DFT results

Formula; Symmetry; System; experiment; Method; Average volume per atom [Å³/atom]
tetragonal intermetallic TaW; #123; SL with (m, n) = (3, 3); -; EAM (force field); 16.8
tetragonal yttrium ruthenium silicide (YRu2Si2); #139; -; -; LDA; 15.9
antifluorite Li2Te; -; +2.4% uniaxial strain parallel to [111]; unstrained Li2Te (Fm-3m): volume = 22.93 Å³/atom (diffraction); vdW-DF; 24.9
tetragonal HfTaCN; #123; -; -; PBE; 11.4
tetragonal zirconium hafnium oxide (ZrHfO4); #88; -; -; PET-OMAD-S (machine-learned potential); 11.0
cubic zirconium silicide (Zr3Si); #221; -; -; r2SCAN; 19.9
stumpflite (PtSb); -; -; volume = 20.10 Å³/atom (diffraction); MACE-MPA-0 (machine-learned potential); 21.5
hexagonal LiO; #194; P = 4.5 GPa; LiO (P63/mmc) at ambient pressure: volume = 8.37 Å³/atom (diffraction); PBEsol; 7.6